r2SCAN+rVV10 predicts that Tl2UCl5 (thallium uranium chloride) (space group Pnma, orthorhombic) has a ρ_calc of 6.12 g/cc, a formation energy ΔEcp relative to the most competing phases of -23 meV/atom and a cohesive energy (E_coh) of 3.97 eV per atom.
r2SCAN predicts that L12 Fe3Ga (space group Pm-3m) has a maximum local magnetic moment of 2.60 Bohr magnetons, a magnetization of 1.76 T, a magnitude of the spin polarisation P at the Fermi energy of 48 % and a min(E_non-FM) − EFM of 155 meV per magnetic atom. In the lab, Fe3Ga (Fm-3m) shows an ordered moment of 1.7 μB (for Fe).
r2SCAN gives the (103) surface of Hf-Pt compound HfPt2 (space group I4/mmm, tetragonal) a vacuum work function of 4.39 eV.
r2SCAN+rVV10 gives the Pd-Pt-Hg-Bi compound PdPtHg2Bi2 (space group P-1, triclinic) a bulk modulus B0 of 87 GPa.